Calculated properties

[r2SCAN] B12ClCs3H12 (R-3m): high-frequency dielectric constant ε_∞ = 2.83, ε_ion = 2.70, index of refraction = 1.68, Δn = 0.003, normal-incidence reflectivity from ε_∞ = 0.065, α_el = 33.2 Å³ per formula unit
[HSE06] CaMgNiF6 (P-31c): high-frequency dielectric constant ε_∞ = 2.07, index of refraction = 1.44, Δn = 0.018, normal-incidence reflectivity from ε_∞ = 0.032, α_el = 7.10 Å³ per formula unit
[r²SCAN and r²SCAN+rVV10] AgBSe2 (C2/m): high-frequency dielectric constant ε_∞ = 5.63, ε_ion = 5.05, index of refraction = 2.37, Δn = 0.327, normal-incidence reflectivity from ε_∞ = 0.166, α_el = 13.9 Å³ per formula unit
[HSE06] Ta2W2O11 (R-3m): high-frequency dielectric constant ε_∞ = 3.76, index of refraction = 1.94, Δn = 0.099, normal-incidence reflectivity from ε_∞ = 0.102, α_el = 26.3 Å³ per formula unit
[HSE06] Ba2MgP2 (Cmc21): high-frequency dielectric constant ε_∞ = 7.28, index of refraction = 2.70, Δn = 0.094, normal-incidence reflectivity from ε_∞ = 0.211, α_el = 24.4 Å³ per formula unit
[r²SCAN and r²SCAN+rVV10] Ga2SnTe (I-42d): high-frequency dielectric constant ε_∞ = 16.2, ε_ion = 2.47, index of refraction = 4.03, Δn = 0.094, normal-incidence reflectivity from ε_∞ = 0.363, α_el = 23.5 Å³ per formula unit
[HSE06] EuO8RbS2 (C2/c): high-frequency dielectric constant ε_∞ = 2.61, index of refraction = 1.62, Δn = 0.126, normal-incidence reflectivity from ε_∞ = 0.055, α_el = 14.2 Å³ per formula unit
[r²SCAN and r²SCAN+rVV10] BaBiFMg (P4/nmm): high-frequency dielectric constant ε_∞ = 7.17, ε_ion = 7.59, index of refraction = 2.68, Δn = 0.468, normal-incidence reflectivity from ε_∞ = 0.208, α_el = 17.0 Å³ per formula unit
[HSE06] AgAsO3 (R-3): high-frequency dielectric constant ε_∞ = 4.01, index of refraction = 2.00, Δn = 0.007, normal-incidence reflectivity from ε_∞ = 0.111, α_el = 7.12 Å³ per formula unit
[HSE06] BiCuS4Sn (Imma): high-frequency dielectric constant ε_∞ = 9.72, index of refraction = 3.12, Δn = 0.064, normal-incidence reflectivity from ε_∞ = 0.264, α_el = 28.1 Å³ per formula unit
[HSE06] FeO3Sc (P63/mmc): high-frequency dielectric constant ε_∞ = 4.68, index of refraction = 2.16, Δn = 0.027, normal-incidence reflectivity from ε_∞ = 0.135, α_el = 7.42 Å³ per formula unit
[r2SCAN] N4SiSnZn2 (I-4): high-frequency dielectric constant ε_∞ = 5.69, ε_ion = 4.87, index of refraction = 2.39, Δn = 0.008, normal-incidence reflectivity from ε_∞ = 0.168, α_el = 13.7 Å³ per formula unit
[HSE06] 1T-Li2MnO2: high-frequency dielectric constant ε_∞ = 3.44, index of refraction = 1.86, Δn = 0.039, normal-incidence reflectivity from ε_∞ = 0.090, α_el = 4.91 Å³ per formula unit
[HSE06] 2H-molybdenum diselenide (P63/mmc): high-frequency dielectric constant ε_∞ = 12.5, index of refraction = 3.53, Δn = 1.463, normal-incidence reflectivity from ε_∞ = 0.312, α_el = 11.9 Å³ per formula unit; vs lab value: electronic permittivity 17.1 (2H, in the basal plane, infrared reflectivity), refractive index 4.22, size of the birefringence 1.44 (layered, uniaxial, at 1550 nm, optically negative, spectroscopic ellipsometry)
[HSE06] AuScTe2 (P-421m): high-frequency dielectric constant ε_∞ = 13.8, index of refraction = 3.72, Δn = 0.352, normal-incidence reflectivity from ε_∞ = 0.332, α_el = 19.8 Å³ per formula unit
[r2SCAN] NaNdO8S2 (P-1): high-frequency dielectric constant ε_∞ = 2.70, ε_ion = 4.99, index of refraction = 1.64, Δn = 0.054, normal-incidence reflectivity from ε_∞ = 0.059, α_el = 13.2 Å³ per formula unit